DFT results

HSE06 with spin-orbit coupling where it matters, at 300 K run on Pb2HfZrO6 in Cm finished: hole density-of-states effective mass (HSE06) = 0.67 m_0
HSE06, with r²SCAN's spin-orbit correction run on Ag4SiO4 in P42/n finished: calculated photodiode band gap = 1.84 eV
r2SCAN run on wolframite-type InTaO4 finished: Debye sound velocity = 3.39 km/s, fastest elastic wave speed in any crystal direction = 6.56 km/s, minimum sound velocity over all directions = 2.59 km/s, longitudinal acoustic impedance of the polycrystalline aggregate = 49.0 MRayl, Cahill's glass limit of the phonon thermal conductivity at 300 K = 1.09 W/m-K
Boltzmann equation in r²SCAN+U run on CaNi2F6 in P-31m (remark: without scattering by spins) finished: ratio of κ_ph along the most conductive direction to that along the least conductive (300 K, Boltzmann equation, r²SCAN+U) = 1.54, κ_lat along the lowest-conductivity axis (T = 300 K, BTE, r²SCAN+U) = 5.74 W/m-K, Tr(κ_ph)/3 at 300 K from the phonon Boltzmann equation at the r2SCAN+U level = 7.80 W/m-K
r²SCAN with the gap of HSE06, with independent particles run on clinohedrite (CaZnSiO4·H2O) finished: maximum refractive index over all polarization directions at a wavelength of 1550 nm = 1.66
HSE06 run on Nd2(SO4)3 in C2/c finished: cell volume per atom = 14.2 Å^3/atom [lab value: volume 13.85 Å³/atom (diffraction)]
Boltzmann equation in r²SCAN+U run on Cu2CdO4 in I41/a finished: coherence fraction κ_C/κ_L at 300 K (r2SCAN+U, BTE) = 3.93 %, ratio of κ_ph along the most conductive direction to that along the least conductive (300 K, Boltzmann equation, r²SCAN+U) = 1.26, κ_lat along the lowest-conductivity axis (T = 300 K, BTE, r²SCAN+U) = 8.50 W/m-K, mean relative phonon linewidth at 300 K (BTE, r2SCAN+U) = 1.48 %, r2SCAN+U direction-averaged lattice thermal conductivity κ_L at 300 K = 9.20 W/m-K
r2SCAN run on ScMg2Ni in Cmcm finished: K_0 = 60 GPa
r²SCAN+rVV10 run on YBi3Te6 in R3m finished: phonon mean free path at which the normalized cumulative κ_L reaches 0.5 (BTE with r2SCAN, T = 300 K) = 23.6 nm, directionally averaged lattice thermal conductivity κ_l at 300 K for a monoisotopic composition (Peierls–Boltzmann equation, r2SCAN) = 1.46 W/m-K, 4-phonon to total scattering rate ratio for heat-carrying modes (phonon BTE, r2SCAN, 300 K) = 7.7 %
r²SCAN+rVV10 run on Zn4TeSe3 in R3m finished: lattice thermal conductivity along the a axis at 300 K from the Boltzmann transport equation with r2SCAN = 13.08 W/m-K, phonon thermal conductivity along b at 300 K from r²SCAN Boltzmann transport calculations = 13.08 W/m-K, lattice thermal conductivity along the c axis at 300 K (BTE, r2SCAN) = 10.22 W/m-K, phonon mean free path at which the normalized cumulative κ_L reaches 0.5 (BTE with r2SCAN, T = 300 K) = 126.5 nm, directionally averaged lattice thermal conductivity κ_l at 300 K for a monoisotopic composition (Peierls–Boltzmann equation, r2SCAN) = 12.67 W/m-K, 4-phonon to total scattering rate ratio for heat-carrying modes (phonon BTE, r2SCAN, 300 K) = 17.2 %
r²SCAN+U run on Co2(CO3)(OH)2 in P21/c finished: K_0 = 91 GPa
DD-r²SCANH with spin-orbit coupling run on Na3HfNbSi3O12 in Cc finished: calculated band gap E_g = 6.47 eV
Boltzmann equation in r²SCAN run on gamma-LiBO2 finished: fraction of the phonon thermal conductivity carried by interband tunneling at 300 K (r2SCAN BTE) = 1.34 %, max-to-min anisotropy ratio of the phonon thermal conductivity at 300 K from r²SCAN BTE calculations = 1.09, lattice thermal conductivity along the least conductive direction at 300 K (BTE, r2SCAN) = 34.58 W/m-K, average phonon linewidth-to-frequency ratio at 300 K from the Boltzmann transport equation with r2SCAN = 0.78 %, orientation-averaged phonon thermal conductivity at 300 K from r²SCAN Boltzmann transport calculations = 35.63 W/m-K
r2SCAN run on Sr2Rh4PtB4 in Fmmm finished: ΔE_f = -0.68 eV per atom
r²SCAN+rVV10 run on KCu2Se2 in I4/mmm finished: cell volume per atom = 20.9 Å^3/atom [lab value: KCu2Se2 (Fmmm): volume 21.91 Å³/atom (diffraction)]
r2SCAN run on L21 YAu2In finished: mass density = 11.82 g cm⁻³, energy relative to competing phases = -10 meV/atom, cohesive energy of the solid = 4.12 eV per atom, electronic density of states at the Fermi level N(E_F) = 0.39 per eV per atom
r²SCAN+rVV10 run on MgHg7Te8 in F-43m finished: G = 13 GPa, E = 36 GPa
r2SCAN run on GaAlO3 in Pna21, (102) surface finished: γ_surf = 1.59 J m⁻²
r²SCAN0 run on SrCd3O4 in Cmmm finished: calculated direct gap E_g^dir = 2.56 eV, mass density = 7.43 g cm⁻³, energy relative to competing phases = 24 meV/atom
r2SCAN run on SrAu8Zn4 in I4/mmm finished: magnetic moment = 0.00 Bohr magnetons per atom
a photodiode's simulation (drift-diffusion, with HSE06's gap and AMSET on r²SCAN's bands) run on SiSe2 in P21/c finished: PD bandwidth = 7.00 GHz, η × f_3dB = 7.00 GHz, photodiode saturation current density = 405.4 A/cm², QE (λ = 213 nm) = 100 %
r2SCAN run on TaNbO4 in C2/m finished: G = 64 GPa, E = 172 GPa
r2SCAN run on Fe2P-type Pd2Ge finished: mass density = 10.50 g cm⁻³, energy relative to competing phases = -65 meV/atom, cohesive energy of the solid = 4.55 eV per atom, electronic density of states at the Fermi level N(E_F) = 0.21 per eV per atom [lab value: density 10.69 g/cm³ (Fe2P type, X-ray density)]
Boltzmann equation in r²SCAN run on MnIrO4 in Cmmm, temperature: 300 (remark: without scattering by electrons or spins; metallic, and in good metals electrons carry most of the heat; the lattice part leaves out scattering by electrons, so may be too high) finished: average κ_L (r2SCAN, 300 K) = 38.81 W/m-K, lattice thermal conductivity along the least conductive direction at 300 K (BTE, r2SCAN) = 27.86 W/m-K, max-to-min anisotropy ratio of the phonon thermal conductivity at 300 K from r²SCAN BTE calculations = 2.04
r²SCAN+U+rVV10 run on NaMn5Br12 in C2/m finished: K_0 = 20 GPa
r²SCAN+rVV10 run on Pb2Bi2O2S3 in C2/m finished: ΔE_f = -0.89 eV per atom
r2SCAN run on Ti3TlC in Pm-3m finished: largest atomic magnetic moment = 0.27 Bohr magnetons, saturation magnetic polarisation J_s = 0.00 T, magnitude of the spin polarization at the Fermi level = 0.00 %, energy advantage of parallel spin alignment over the best alternative arrangement = -6 meV per magnetic atom
phonons at Γ and the response to a field (r²SCAN+rVV10) run on Bi4CdTe7 in P-3m1 finished: AMSET input static dielectric constant ε_0 = 64.3, effective polar optical phonon energy = 16 meV
r²SCAN+rVV10 run on Rb2InTe2 in P21/c finished: cell volume per atom = 41.7 Å^3/atom
r²SCANh run on KGaTe2 in I-42d finished: ΔE_f = -0.84 eV per atom
strained cells' stresses (r²SCAN) run on Ba9Nb2O(CN2)N8 in P-1 finished: longitudinal modulus used as AMSET input = 95 GPa
r²SCAN's bands fitted to HSE06's (with spin-orbit coupling) run on MgHgSi2P4 in I-4 finished: bandgap of the input band structure (HSE06 with SOC) = 2.19 eV